DFT results

formula  symmetry  case  functional  remark  result  experiment
La6CdInC2  P4/mmm  +1.6% biaxial strain in the (110) plane  PBE  -  density of states N(E) averaged over approximately E_F ± 0.2 eV 0.935 states/eV per atom  -
Sr3Mg2Ni8Sn  No. 12  -  PBE  -  heat of formation -0.08 eV per atom  -
ordered Hf0.5Zr0.25Ti0.25O2  No. 21  +1.5% (001) biaxial strain, out-of-plane dimension fixed  r²SCAN  -  electron band mass 1.04 mₑ  -
Ca6N2PSb  No. 123  -  GLLB-SC  -  hole conductivity effective mass (directional harmonic mean) 0.293 mₑ  -
WTiS2Se2  No. 156  -  PW91  -  calculated band gap 0.00 eV  -
LuIr3B2  P6/mmm  -  PBE  -  mean atomic volume 13.4 Å³/atom  -
NaBiS2  R-3m  -1.5% biaxial strain in the (0001) plane  HSE06@PBE  -  calculated E_g (direct) 2.321 eV  NaBiS2 (alloy, Fm-3m): band gap 1.4 eV (nanostructure, optical absorption)
γ-TiCu  No. 129  -  rSCAN  -  density of states N(E) averaged over approximately E_F ± 0.2 eV 0.568 states/eV per atom; average band velocity magnitude at E_F 4.065 10⁵ m/s  -
PbBe2Ge2  P4/nmm  +4.5% uniaxial strain along [100], other dimensions held  LDA  doubtful: the k-mesh, or the interpolation on it, may be too coarse  density of states N(E) averaged over approximately E_F ± 0.2 eV 0.250 states/eV per atom  -
BaEu2Cu4Si16  I4/mmm  -  PBE+U  -  highest spin moment of any atom 6.710 μB  -
GaBN2  No. 25  -  vdW-DF  -  electron band mass 0.52 mₑ  -
Ti3VO6  No. 6  ε_[010] = -1%, uniaxial  PBEsol  -  distance from oxygen to the furthest atom in its first coordination sphere 2.148 angstrom; average strain perpendicular to the loading direction 0.252 %  -
RuPtNi2Ge4  No. 6  +1.2% biaxial strain parallel to (001)  MACE-MPA-0 (machine-learned potential)  -  mean atomic volume 15.2 Å³/atom  -
Bi4Se3  No. 166  -  PBEsol  -  heat of formation -0.27 eV per atom  -
Rb2TlVO4  No. 11  -  r²SCAN  -  magnetic moment 0.00 μB/atom  -
MoTe2 (molybdenum ditelluride)  -  two-dimensional structure  r²SCAN+rVV10+SOC  -  heat of formation -0.21 eV per atom  -
NbP (niobium phosphide)  No. 109  +1.6% biaxial strain parallel to (001)  PET-OMAD-S (machine-learned potential)  -  energy difference ΔE with respect to the unstrained lattice 7.960 meV per atom; mean in-plane stress σ_∥ (positive = tensile) 5.118 GPa  -
Li4TeSeO8  No. 38  +3% (001) biaxial strain, out-of-plane dimension fixed  PBEsol  -  electron band mass 0.71 mₑ  -
LaCrGe3  No. 194  -2% biaxial strain parallel to (0001)  LDA  -  magnetic moment 0.24 μB/atom  unstrained LaCrGe3 (hexagonal, P63/mmc): saturation moment per atom 0.25 μB
ordered In0.75Al0.25Sb  No. 8  +1% biaxial strain parallel to (010)  PBEsol  -  energy difference ΔE with respect to the unstrained lattice 1.615 meV per atom; mean in-plane stress σ_∥ (positive = tensile) 0.804 GPa  -
CuMn7C2  No. 123  -  r²SCAN  doubtful: it includes the strain energy of another functional's geometry  heat of formation 0.31 eV per atom  -
β-lithium nitride  -  -  PBEsol+D3(BJ)  -  softest optical mode frequency at q = 0 (negative if unstable) 247.1 cm⁻¹  -
ordered TiGe0.25Si1.75  No. 5  [001] axis strained by +3%, remaining dimensions unchanged  PBEsol  -  average distance from each atom to its closest neighbor 2.575 angstrom; distance from silicon to the closest atom in its first coordination shell 2.540 angstrom; distance from silicon to the furthest atom in its first coordination sphere 3.262 angstrom  -
Sr2PbNbO6  No. 123  at the lattice parameters of Sr2TiNbO6  rSCAN  -  density of states N(E) averaged over approximately E_F ± 0.2 eV 0.240 states/eV per atom  -